We ran PBEsol on SnSi3CGe3 (P3m1) and found that its lowest optical phonon at the zone centre (negative if imaginary) is 56.80 cm⁻¹.

We ran r2SCAN on awaruite (Ni3Fe) ((001)-plane biaxial strain: +2.4%) and found that its lowest optical phonon at the zone centre (negative if imaginary) is 185.9 cm⁻¹.

When Be1 Cu2 Ge1 Se2 Te2 (C2, No. 5) is calculated with PBEsol, the shear modulus (Hill average) is 30.90 GPa, the Young's modulus (Hill average) is 80.02 GPa, the highest zone-centre vibration of the computed cell is 466.5 cm⁻¹, the energy of mixing from BeCu2GeTe4 and BeCu2GeSe4 in the I-4 structure is 23.11 meV/atom, the Poisson's ratio (Hill average) is 0.295 and the longitudinal speed of sound in a polycrystal is 4.292 km/s.

We ran HSE06 on In1 Li2 O4 Rh1 (P2/m, No. 10) and found that its energy of formation is -1.56 eV per atom.

When Ag5 Sn1 (C2, No. 5) is calculated with LDA, the density of states within about 0.2 eV of the Fermi level is 0.283 states/eV per atom.

When Ag2 Ca1 La1 (Fm-3m, No. 225) is calculated with PBEsol, the density is 6.482 g/cm³, the mean distance to the nearest neighbour is 3.202 Å, the lattice constant a is 7.395 Å and the mean distance from the Ag site to its 8 nearest neighbours is 3.202 Å.

We ran LDA on Co1 Ga2 Se4 (I-42m, No. 121) and found that its largest spin moment on one atom is 2.030 μB.

We ran r2SCAN on ScNbRuFe (F-43m) and found that its energy of formation is -0.25 eV per atom.

When Lu2 S1 Se3 Tl2 (P3m1, No. 156) is calculated with LDA, the mean electron mass is 0.35 electron masses.

We ran HSEsol+SOC on CaLi2AlS4 (I-42m) and found that its calculated band gap is 0.00 eV.

We ran r2SCAN on Ga1 Ni2 Ta2 (Cmmm, No. 65) and found that its energy of formation is -0.27 eV per atom.

We ran BEEF-vdW on mercury peroxide (HgO2) (Pa-3, No. 205) (at 10 GPa) and found that its lowest optical phonon at the zone centre (negative if imaginary) is 31.84 cm⁻¹.

When Ba8 O1 P4 S1 (C2/m, No. 12) is calculated with HSE06, the energy of formation is -1.44 eV per atom.

We ran r2SCAN+D3(BJ)-ATM on Mg1 Te4 Zn3 (Pm, No. 6) and found that its volume is 29.4 Å³ per atom.

We ran PBEsol on Ag1 Ba2 F1 O2 (R-3m, No. 166) and found that its long-wavelength refractive index (mean over directions) is 1.937 and its birefringence (extraordinary less ordinary index) is -0.101.

We ran PBEsol+SOC on VAu4 (C2/m) and found that its density of states within about 0.4 eV of the Fermi level is 0.777 states/eV per atom, its largest spin moment on one atom is 2.005 μB and its largest orbital moment on one atom, in size is 0.070 μB. Experiment gives VAu4 (I4/m) an ordered moment of 1 μB (for V, pulsed-field magnetization).

When Pb4 Se1 Sn2 Te5 (P3m1, No. 156) is calculated with MACE-MPA-0 (machine-learned potential) (remark: without LO-TO splitting), the top optical phonon is 143 cm⁻¹.

When Mg2TeSe (P4/mmm) is calculated with evGW0@r2SCAN, the calculated band gap is 1.91 eV.

We ran r2SCAN on As2 Lu1 Mg2 (P-3m1, No. 164) and found that its elastic constant C33 is 121.1 GPa, its elastic constant C44 is 56.28 GPa, its Poisson's ratio (Hill average) is 0.268, its longitudinal speed of sound in a polycrystal is 4.671 km/s, its transverse speed of sound in a polycrystal is 2.631 km/s and its elastic Debye temperature is 313.5 K.

We ran DD-r2SCANH on Ga1 O2 P1 S1 (P4mm, No. 99) and found that its calculated band gap is 1.12 eV.

We ran MS0 on Cu1 Hf1 In1 Ni1 (F-43m, No. 216) and found that its volume is 15.2 Å³ per atom.

When Au5 Ir2 (C2/m, No. 12) is calculated with PBEsol, the density of states within about 0.2 eV of the Fermi level is 0.924 states/eV per atom, the shear modulus (Hill average) is 42.45 GPa, the Young's modulus (Hill average) is 119.1 GPa, the Poisson's ratio (Hill average) is 0.403, the longitudinal speed of sound in a polycrystal is 3.613 km/s and the transverse speed of sound in a polycrystal is 1.454 km/s.

We ran r2SCAN+SOC on Ag1 Ga1 Hf1 (Amm2, No. 38) and found that its volume is 17.8 Å³ per atom.

We ran vdW-DF3-opt1 on Ge2 Ir1 Sr1 (R-3m, No. 166) and found that its lowest optical phonon at the zone centre (negative if imaginary) is 64.65 cm⁻¹.